Crystal, Space group, Case, Method, Remark, ΔEf [eV atom⁻¹], experimental value
WReSSe3, P3m1, -, LDA, doubtful: it includes the strain energy of another functional's geometry, -0.46, -
tetragonal RbH₈ScN₄, "P4/n, tetragonal", -, PBE, doubtful: it includes the strain energy of another functional's geometry, -0.66, -
tetragonal ordered Mg₀.₅Zn₀.₅Au₃, "P4/mmm, tetragonal", -, PBEsol, -, -0.27, -
tetragonal In₂NP, "P4̄m2, tetragonal", -, LDA, -, -0.05, -
orthorhombic Ga₂AlB₂N₅, "Imm2, orthorhombic", -, rVV10, -, -0.73, -
monoclinic Al₂SiO₅, "C2/c, monoclinic", -, r2SCAN, doubtful: it includes the strain energy of another functional's geometry, -3.17, "Al2SiO5 (sillimanite, Pnma): formation enthalpy -2587.8 kJ/mol (298 K)"
trigonal BiSbTe₂, "P3m1, trigonal", -, LAK, doubtful: it includes the strain energy of another functional's geometry, -0.02, -
monoclinic ZrGeSiN₄, "Pm, monoclinic", -, MACE-MPA-0 (machine-learned potential), -, -0.75, -
cubic Rb₄SnS₄, "P4̄3m, cubic", -, r2SCAN, doubtful: it includes the strain energy of another functional's geometry, -1.16, -
trigonal CaNbAsO₆, "P312, trigonal", -, SCAN, -, -2.45, -
hexagonal Sc₂AlP₃, "P6̄m2, hexagonal", -, r2SCAN, doubtful: it includes the strain energy of another functional's geometry, -1.09, -
Li2BeSiO4, Pc, -, MACE-MPA-0 (machine-learned potential), -, -2.76, -
ferroelectric orthorhombic HfO₂, -, -, LDA, doubtful: it includes the strain energy of another functional's geometry, -3.96, HfO2 (phase not stated): formation enthalpy -1094 kJ/mol
hexagonal ordered Ir₂Si₀.₅Ge₀.₅, "P6̄m2, hexagonal", -, PBEsol, -, -0.18, -
orthorhombic CsPbI₂Br, "Pmmm, orthorhombic", initial structure: P21/m, SCAN, doubtful: it includes the strain energy of another functional's geometry, -1.33, -
cubic Ba₂GaTaO₆, "Fm3̄m, cubic", -, LAK, -, -3.08, -
hexagonal AlBNSb, "P6̄m2, hexagonal", -, PET-MAD-S 1.6+D3(BJ) (machine-learned potential), -, 0.26, -
tetragonal Sr₂HfZrO₆, "I4/m, tetragonal", -, PBE, -, -3.30, -
hexagonal GeSnSeTe, "P6̄m2, hexagonal", -, LDA, -, -0.06, -
monoclinic In₂GaAlO₆, "Cm, monoclinic", -, WC, doubtful: it includes the strain energy of another functional's geometry, -1.93, -
trigonal AgAuI₂, "P3m1, trigonal", -, LDA, doubtful: it includes the strain energy of another functional's geometry, -0.27, -
CaAl2ZrO6, R32, -, PBEsol, -, -3.16, -
rhombohedral SrPbCl₄, "R3̄m, rhombohedral", -, PET-MAD-S 1.6 (machine-learned potential), -, -2.14, -
B2 RhAl, "Pm3̄m, cubic", -, PBE, -, -1.08, "formation enthalpy -212.7 kJ/mol, or -1.102 eV/atom (powder, direct synthesis calorimetry)"